BiNiO$_{3}$ in R3c by PBEsol -> calculated band gap 0.00 eV [experiment: BiNiO3 (triclinic distorted perovskite, P-1): band gap 1.1 eV (powder, soft X-ray emission and absorption)]
TiPtS$_{4}$ in C2/m by rVV10 (remark: doubtful: the gap is so narrow that the bands may be crossed or inverted) -> calculated band gap 0.11 eV
ZnAl$_{4}$ in R$\bar{3}$m by PBE+D3(BJ) -> calculated band gap 0.00 eV
hexagonal Laves phase TaCr$_{2}$, at 15 GPa by vdW-DF-cx -> calculated band gap 0.00 eV